DFT results

bcc chromium metal by OFR2 → Cr spin magnetic moment m_s 1.44 μB; vs experiment: ordered moment 0.6 μB (bcc, for Cr, maximum of spin density wave)
rubidium titanyl arsenate [No. 33] by r2SCAN0 → theoretical lowest direct bandgap 6.07 eV
Bi3O4Cl [No. 15] by HSE → cell parameter a 19.524 Å, unit cell dimension b 5.714 Å, unit cell dimension c 5.764 Å, lattice parameter β 105.41 deg
potassium fluoride [No. 225] by GGA-PBEsol → cell parameter a 5.307 Å; vs experiment: a = 5.34 Å (298 K)
rock-salt CsF [Fm-3m] by DFT-LDA → volume 24.5 A^3/atom; vs experiment: volume 27.11 Å³/atom (diffraction)
EuIn2As2 [No. 194] by LAK → formation enthalpy -0.76 eV per atom
bismuth telluride chloride [No. 186] by revPBE (remark: it relaxed far from the starting structure) → formation enthalpy -0.62 eV per atom; vs experiment: formation enthalpy -165.2 kJ/mol (298 K, from decomposition vapour pressure data)
C15 ZrMo2 by vdW-DF2 → bulk modulus B_0 170 GPa; vs experiment: bulk modulus 200.4 GPa (longitudinal and transverse sound velocities)
RbCuZrSe3 [No. 63] by r2SCANh → cell parameter a 3.913 Å, unit cell dimension b 15.305 Å, unit cell dimension c 10.220 Å; vs experiment: a = 3.895 Å (single crystal, 293 K, single-crystal X-ray diffraction, on the paper's own axes)
indium(III) arsenide, using the r2SCAN-rVV10 relaxed structure by CAM-B3LYP → theoretical E_g 2.41 eV; vs experiment: band gap 0.35 eV (bulk)
HgCdSBr [No. 65] by optB88-vdW → cell parameter a 9.555 Å, unit cell dimension b 16.855 Å, unit cell dimension c 5.534 Å
hübnerite (manganese(II) tungstate) by rVV10 → elastic constant C33 260 GPa, elastic constant C44 65.2 GPa, elastic constant C66 40.6 GPa
pyrochlore lanthanum hafnium oxide by PBE0 (remark: without LO-TO splitting) → ω_max(Γ) 762 1/cm; vs experiment: highest zone-centre phonon 755 cm⁻¹ (pyrochlore, powder, highest Raman-active mode, F2g, Raman spectroscopy)
forsterite (Mg2SiO4) [Pnma] by r²SCAN → cell parameter a 10.184 Å, unit cell dimension b 5.974 Å, unit cell dimension c 4.752 Å; vs experiment: a = 10.203, b = 5.982, c = 4.752 Å (295 K, diffraction, on the paper's own axes)
B2 nickel monoaluminide [No. 221] by LAK → bulk modulus B_0 168 GPa; vs experiment: bulk modulus 166 GPa
AgAsSe2 [No. 166] by GGA-PBE → formation enthalpy -0.07 eV per atom; vs experiment: AgAsSe2 (phase not stated): formation enthalpy -0.141 eV/atom (298 K, EMF)